Computed values

We ran PET-OMAD-S (machine-learned potential) on Cd2 N2 Zn1 [I4/mmm] (uniaxial strain ∥ [110]: +0.75%) and found that its cell volume per atom is 14 Å³/atom. When a nanosheet of In6 S1 Se5 (+1.2% equibiaxial in-plane strain) is calculated with PBEsol, the ionisation energy is 6.0 eV. We ran WC on As1 Ba1 P1 Sn2 [P4mm] (under 6 GPa pressure) (remark: doubtful) and found that its density of states N(E) averaged over approximately E_F ± 0.2 eV is 0.395 states/eV per atom. We ran PET-MAD-S 1.6+D3(BJ) (machine-learned potential) on ZrSiC2 [P63mc] and found that its formation enthalpy is -0.1 eV per atom. When Mg1 O2 Sn1 [P4/nmm] is calculated with SevenNet-0 (machine-learned potential) (remark: doubtful: it includes the strain energy of another functional's geometry), the formation enthalpy is -1.8 eV per atom. We ran LDA on Pd2Si [P63/mmc] and found that its mass density is 9.800 g/cc, its average nearest-neighbor distance is 2.509 Å, its a-axis length is 4.131 Å, its lattice parameter c is 5.523 Å and its mean first-shell distance at the Pd site is 2.712 Å. Experiment gives Pd2Si (P-62m) a density of 9.59 g/cm³. We ran PBEsol on Bi2 Ge1 Te4 [I-4m2] and found that its formation enthalpy is 0.0 eV per atom. In experiments on Bi2 Ge1 Te4 (R-3m), the formation enthalpy is -149.8 kJ/mol (powder, 298 K, EMF of concentration cells). When Ge1 Pt8 Si7 [Cm] is calculated with RPBE, the density of states N(E) averaged over approximately E_F ± 0.4 eV is 0.254 states/eV per atom. When γ-Ni (biaxially strained by -0.5% in the (111) plane) is calculated with MACE-MPA-0 (machine-learned potential), the cell volume per atom is 11 Å³/atom. When unstrained Ni (Fm-3m) is measured, the volume is 10.94 Å³/atom (293 K, diffraction). When O9 Sn1 Sr3 Ti2 [P4/mmm] (uniaxial strain ∥ [100]: +1.2%) is calculated with MACE-MPA-0 (machine-learned potential), the cell volume per atom is 13 Å³/atom. We ran HSE06 on a sheet of ThTe2I2 and found that its ionisation energy is 6.0 eV. We ran LDA on Mo1 O9 W2 [Cmmm] (remark: without LO-TO splitting) and found that its ω_max(Γ) is 1002 cm-1.